DFT results

[DFT-LDA] tetragonal Bi₂Ni₉Zn in P4/mmm: mean atomic volume = 12.2 Å³/atom
[SevenNet-0 (machine-learned potential)] cubic C₂N₄Si in Pn-3m, biaxial ε_∥ = +3.6%, (111) plane: mean atomic volume = 20.3 Å³/atom
[r²SCAN+D3(BJ)] alpha-AgGaO2 in R-3m: mean atomic volume = 11.8 Å³/atom [measured: AgGaO2 (Pna21): volume = 13.59 Å³/atom (293 K, diffraction)]
[optPBE-vdW] monoclinic Nb₅SSe₃ in Cm: mean atomic volume = 18.8 Å³/atom
[SCAN+rVV10] wurtzite gallium(III) phosphide in P6₃mc, P = 4 GPa: mean atomic volume = 19.2 Å³/atom [measured: GaP (F-43m) at ambient pressure: volume = 20.24 Å³/atom (diffraction)]
[GAM] orthorhombic Co₂CuNbTi in Ama2: mean atomic volume = 13.8 Å³/atom
[DFT-LDA] tetragonal CoGaGe in P4/nmm, biaxial ε_∥ = +2.4%, (001) plane: mean atomic volume = 14.1 Å³/atom
[SCAN+rVV10] hexagonal Al₄C₄LiNa₃ in P-6m2: mean atomic volume = 14.6 Å³/atom